Simulation summary

hexagonal CuKTe (space group P-6m2) | PBEsol | volume per atom: 28.1 Å³/atom [experiment: CuKTe (P63/mmc): volume 28.57 Å³/atom (diffraction)]
tetragonal Au2BaBP (space group I4mm) | r²SCAN+D3(BJ)-ATM | volume per atom: 22.5 Å³/atom
rhombohedral ordered Mg0.4Cd0.6S0.6Se0.4 (space group R3m), -1.5% (0001) biaxial strain | HSE06 | volume per atom: 25.3 Å³/atom
cubic Ru4ZrMg (space group F-43m), +3% (001) biaxial strain | r²SCAN+D3(BJ)-ATM | volume per atom: 16.1 Å³/atom
tetragonal ordered KNaSe0.5Te0.5 (space group P4mm) | r2SCAN | volume per atom: 31.9 Å³/atom
trigonal Zn2Hg4S3Se3 (space group P3m1) | r2SCAN | volume per atom: 25.4 Å³/atom
tetragonal CdSnSeTe (space group P4mm) | HSE06 | volume per atom: 28.3 Å³/atom
monoclinic Mn3MgOTe3 (space group C2) | PBEsol | volume per atom: 22.7 Å³/atom
LaPt2As2 (space group I4/mmm) | PBEsol | volume per atom: 19.7 Å³/atom
NaMgBN2 (space group I-4m2) | TM | volume per atom: 14.7 Å³/atom
beta′-MoO3 (space group P21/c) | PBEsol | volume per atom: 13.6 Å³/atom [experiment: volume 13.18 Å³/atom (diffraction)]
mazorite (Ba3P2O8) | AM05 | volume per atom: 14.6 Å³/atom [experiment: volume 14.64 Å³/atom (diffraction)]
tetragonal Zn4AgInLa6 (space group I4/mmm), -1.2% strain applied along the [001] axis | PBEsol | volume per atom: 26.0 Å³/atom
La2FeNiO6 (space group R-3) | PBEsol | volume per atom: 11.1 Å³/atom
monoclinic BiSn2Be2Sb3 (space group C2) | PBEsol | volume per atom: 28.2 Å³/atom
rhombohedral TaCu3Se3Te (space group R3m) | OFR2 | volume per atom: 22.9 Å³/atom
rhombohedral AuRb2Cs3Sb2 (space group R-3m) | r2SCAN | volume per atom: 43.4 Å³/atom
monoclinic CdSe (space group C2/m) | PET-OMAD-S (machine-learned potential) | volume per atom: 22.3 Å³/atom [experiment: CdSe (P63mc): volume 28.05 Å³/atom (diffraction)]
cubic Ru2ZrSi (space group Fm-3m) | AM05 | volume per atom: 14.5 Å³/atom
orthorhombic InCaI3 (space group Cmcm) | r2SCAN | volume per atom: 40.2 Å³/atom
orthorhombic MgSe (space group Pmmn) | LDA | volume per atom: 27.2 Å³/atom
Cs4Na4Po3Te (space group I4mm) | PBEsol | volume per atom: 41.0 Å³/atom
orthorhombic GeSi2 (space group Imma) | PBEsol | volume per atom: 20.8 Å³/atom
tetragonal Al8CoFeTi2 (space group I4/mmm) | PET-OMat-S (machine-learned potential) | volume per atom: 14.5 Å³/atom
In3Al3NP5 (space group P3m1), +1.5% uniaxial strain along [1-100] | LDA | volume per atom: 20.9 Å³/atom
tetragonal Ga3B4P7 (space group I-4m2), -3% (100) biaxial strain | r2SCAN | volume per atom: 14.4 Å³/atom
hexagonal ordered CaSe0.5Te0.5 (space group P-6m2) | vdW-DF3-opt2 | volume per atom: 35.3 Å³/atom
tetragonal SnSr2O3F2 (space group P4/nmm) | SevenNet-l3i5 (machine-learned potential) | volume per atom: 15.9 Å³/atom
trigonal ordered Hg0.5Zn0.5Se (space group P3m1) | Stillinger-Weber (force field) | volume per atom: 25.3 Å³/atom
monoclinic Ta2Zr2CN (space group P2/m) | SevenNet-0 (machine-learned potential) | volume per atom: 15.2 Å³/atom
Na2LiAu3C6 (space group R32) | MS2 | volume per atom: 19.4 Å³/atom
triclinic ordered GaSe0.75S1.25 (space group P1) | PET-OMAD-S (machine-learned potential) | volume per atom: 22.5 Å³/atom